Simulation summary

chalcopyrite copper indium selenide [I-42d, tetragonal], -1% uniaxial strain along [001]; DFT-PBE (remark: doubtful); average transverse strain: 0.363 %
beta-nickel monoaluminide, +2% uniaxial strain along [111]; PET-OMAD-S (machine-learned potential); lowest optical-branch frequency at the BZ center (negative for an imaginary mode): 269.6 cm⁻¹
Bi1 Cu3 P1 [Pmm2, orthorhombic]; DFT-PBE (remark: without LO-TO splitting); top zone-centre optical mode: 350 cm⁻¹
Ta7NbC8 [C2/m]; PET-OMat-S (machine-learned potential); Hill shear modulus: 175.1 GPa; isotropic Young's modulus in the Voigt–Reuss–Hill (VRH) scheme: 443.0 GPa
K5 Rb1 S6 [Amm2, orthorhombic]; HSE06@PBE; calculated band gap Eg: 2.53 eV
Al1 Ir1 Ru1 Ti1 [P4mm, tetragonal]; DFT-PBE; atomic volume: 14.2 Å³ per atom
Au1 In1 Sb2 [R3m, rhombohedral]; PBE+D3(BJ); atomic volume: 32.2 Å³ per atom
La2 O6 Pb1 Ti1 [R-3, rhombohedral]; DFT-PBEsol (remark: doubtful); electron effective mass m*: 2.54 m_e
In3AuSn [Cm]; DFT-PBEsol; average distance from the Au site to its 6 nearest neighbors: 2.801 angstrom
cadmium metastannate [R32, rhombohedral], +1.6% biaxial strain in the (11-20) plane; DFT-PBEsol; atomic volume: 13.2 Å³ per atom
CSiO4 [F-43m]; mBJ; calculated minimum direct energy gap: 7.644 eV
ordered CuIn0.75Al0.25O2 [C2/m, monoclinic], -0.75% biaxial strain in the (001) plane; DFT-PBEsol; d_max from Cu to its first coordination shell: 1.853 angstrom; perpendicular strain ε⊥ along the (001) normal: 0.757 %
Hf1 N6 Ti5 [P-1, triclinic]; DFT (r2SCAN); E_form: -1.93 eV atom⁻¹
Hf1 O3 Zn1 [R3c, rhombohedral], +1% biaxial strain in the (11-20) plane; DFT-PBE; a-axis length: 5.359 angstrom; lattice parameter c: 14.61 angstrom; D_calc: 8.079 g/cm3; mean nearest-neighbour (NN) spacing: 2.015 angstrom; shortest center-to-vertex distance in the Hf coordination polyhedron: 2.065 angstrom; d_max from Hf to its first coordination shell: 2.146 angstrom
rock-salt zirconium(III) nitride [Fm-3m, cubic]; SCAN; mean density of states in a window of roughly ±0.2 eV centred on EF: 0.322 states/eV per atom; mean magnitude of the group velocity on the Fermi surface: 10.45 10⁵ m/s
titanium disulphide [Fm-3m, cubic]; PW91; atomic volume: 17.9 Å³ per atom [observed: TiS2 (C2/m): volume 39.12 Å³/atom (diffraction)]
InGa2As3 [I-4m2], -1.2% biaxial strain in the (001) plane; PBE+D3(BJ); lowest optical-branch frequency at the BZ center (negative for an imaginary mode): 51.70 cm⁻¹
layered Li2MnO3 [C2/m, monoclinic]; mBJ; calculated minimum direct energy gap: 3.651 eV [observed: optical gap 2.03 eV (roughly, at an unstated temperature, from the optical absorption edge)]
tantalum(IV) selenide, 2D slab, +2% biaxial strain in its plane; DFT (r2SCAN); mean density of states in a window of roughly ±0.2 eV centred on EF: 0.806 states/eV per atom; elastic strain energy: 11.95 meV/atom; mean in-plane stress (σxx + σyy)/2 (negative in compression): 2.660 N/m
ordered GeS0.5Se0.5 [Pmn2_1, orthorhombic], +3.6% shear strain between [100] and [001]; DFT (LDA); tangential stress: 1.895 GPa
Mo1 N2 Ti1 [P3m1, trigonal], +1.2% biaxial strain in the (0001) plane; PET-OMat-S (machine-learned potential); elastic strain energy: 4.205 meV/atom; ⟨σ∥⟩ (tension positive): 5.322 GPa
hafnium(IV) sulfide, 2D slab, +2% uniaxial strain along a shortest lattice vector; HSEsol; conduction band minimum below the vacuum level: 4.93 eV
ordered CdSe0.5Te0.5 [P3m1, trigonal]; bond-order (force field); atomic volume: 30.7 Å³ per atom
Ag1 Br4 Cu1 Rb1 [P4/nmm, tetragonal]; DFT (r2SCAN); mean density of states in a window of roughly ±0.4 eV centred on EF: 0.193 states/eV per atom; energy relative to the I-4m2 ordering: 30.45 meV/atom